Formula & Space group & Case & experimental value & Method & Remark & Result \\
\hline
TaTi3Si4 & Pmmm & - & - & PBE & - & ΔE_f -0.5 eV per atom \\
Co7Cu & C2/m & +1% uniaxial strain along [001], other dimensions held & - & PBEsol & - & electronic DOS in a window of about ±0.2 eV centered on the Fermi energy 1.086 states/eV per atom; spin polarization near the Fermi level -72.00 %; highest spin magnetic moment among all atomic sites 1.677 μ_B; strain energy E_s 0.768 meV atom⁻¹; uniaxial stress (tension positive) 3.079 GPa \\
delta-lithium aluminate & - & - & - & PBEsol & - & harmonic mean of the directional hole effective masses 1.333 m_e \\
ordered Sn0.25Si0.75O2 & P2/m & uniaxial [001] strain of -0.75% & - & r²SCAN & - & harmonic mean of the directional hole effective masses 1.320 m_e; strain energy E_s 0.468 meV atom⁻¹; uniaxial stress (tension positive) -2.139 GPa \\
ordered W0.5Mo0.5Zn6 & R-3m & - & - & MACE-MPA-0 (machine-learned potential) & - & K_0 130 GPa \\
zirconium disulfide (ZrS2) & I41/amd & - & - & PBE & - & volume per atom 24 A^3/atom \\
W2MoGeSi5 & Cm & - & - & SevenNet-0 (machine-learned potential) & - & VRH shear modulus G 59.22 GPa; aggregate Young's modulus Y (VRH) 161.9 GPa; Poisson's ratio (Hill) 0.367; polycrystalline longitudinal sound velocity 5.617 km/s; transverse elastic wave velocity in the polycrystal 2.573 km/s; Debye temperature from elastic constants 358.6 K \\
MgZn2O3 & Imm2 & - & - & LDA & - & volume per atom 11 A^3/atom \\
stannite copper cadmium tin selenide & - & ε_biax = -0.5% in the (001) plane & unstrained Cu2CdSnSe4 (I-42m): band gap = 0.96 eV & r²SCAN & - & calculated band gap 0.0 eV \\
Li3WCl6 & Fm-3m & - & - & PET-MAD-S 1.6 (machine-learned potential) & without LO-TO splitting & highest-frequency Γ mode without LO–TO splitting 359 1/cm \\
Ag9InSnBi & P3m1 & +2% (0001) biaxial strain, out-of-plane dimension fixed & - & PET-MAD-S 1.6 (machine-learned potential) & - & strain energy E_s 7.151 meV atom⁻¹; half-trace of the in-plane stress tensor (compression negative) 2.801 GPa \\
indium sulfide (In2S3) & I41/amd & ε_biax = -0.5% in the (001) plane & - & LDA & - & strain component in the direction normal to (001) 0.682 % \\
Ni2GeSi & Pmc21 & +1% biaxial strain in the (010) plane & - & r²SCAN & - & calculated band gap 0.0 eV \\
CuMnO2 & C2/m & - & volume = 11.38 Å³/atom (diffraction) & SevenNet-l3i5 (machine-learned potential) & - & volume per atom 12 A^3/atom \\
L10 PdPt & - & - & - & PBEsol & without LO-TO splitting & highest-frequency Γ mode without LO–TO splitting 216 1/cm \\
YMnAl & P4/nmm & keeping the YMnSi lattice & - & LDA & - & electronic DOS in a window of about ±0.2 eV centered on the Fermi energy 0.985 states/eV per atom; spin polarization near the Fermi level -38.58 %; highest spin magnetic moment among all atomic sites 2.584 μ_B \\
Bi4O3S3 & P2/m & - & - & PBEsol & - & volume per atom 20 A^3/atom \\
GaScAl2O6 & R3 & ε_biax = -0.75% in the (0001) plane & - & PET-MAD-S 1.6+D3(BJ) (machine-learned potential) & - & strain energy E_s 1.699 meV atom⁻¹; half-trace of the in-plane stress tensor (compression negative) -3.828 GPa \\
LaLi2InO4 & C2/m & at 10 gigapascals & - & PBE0@PBE & - & calculated direct gap E_g,dir 5.316 eV \\
Al2PAs & P3m1 & +1% biaxial strain in the (0001) plane & - & PBE & - & minimum optical phonon frequency ω_min at the Γ point (imaginary modes negative) 88.27 1/cm \\
iron(II) oxide (FeO) & P42/mmc & - & FeO (R-3m): volume = 10.07 Å³/atom (8 K, diffraction) & PBE & not the ground state & volume per atom 10 A^3/atom \\
tetragonal strontium magnesium tungstate & - & - & optical gap = 3.6 eV (at room temperature, from the onset of optical absorption) & PBE0@PBE & - & calculated band gap 5.4 eV \\
In3Ga4N2As5 & R3m & - & - & PBEsol & - & ΔE_f -0.1 eV per atom \\
Ga2S3 & R-3c & +2.4% biaxial strain in the (0001) plane & - & PBE & - & minimum optical phonon frequency ω_min at the Γ point (imaginary modes negative) 65.08 1/cm \\
zinc selenide (ZnSe) & P63mc & keeping the ZnS lattice & unstrained ZnSe (wurtzite, P63mc): band gap = 2.83 eV (300 K) & PBE & - & calculated direct gap E_g,dir 1.852 eV \\
ordered MgPbTe0.5Se1.5 & R3m & - & - & PBE0 & - & calculated band gap 2.3 eV \\
ordered In0.25Ga0.25Al0.5Sb & P-4m2 & - & - & PET-OMAD-S+D3(BJ) (machine-learned potential) & - & K_0 52 GPa \\
Ga4C & R-3m & ε_biax = +0.5% in the (0001) plane & - & PBEsol & - & electronic DOS in a window of about ±0.4 eV centered on the Fermi energy 0.261 states/eV per atom \\
ordered Ga0.5Al0.5P & P3m1 & - & - & GFN1-xTB (tight binding) & - & volume per atom 22 A^3/atom \\
PbCdSTe & P4/mmm & at 0.5 GPa & - & PET-OMat-S (machine-learned potential) & - & volume per atom 28 A^3/atom \\
TaSi2CGe2 & Cm & - & - & r²SCAN & - & ΔE_f 0.3 eV per atom \\
Sn2GeSi3N8 & Pm & - & - & SevenNet-0 (machine-learned potential) & - & volume per atom 13 A^3/atom \\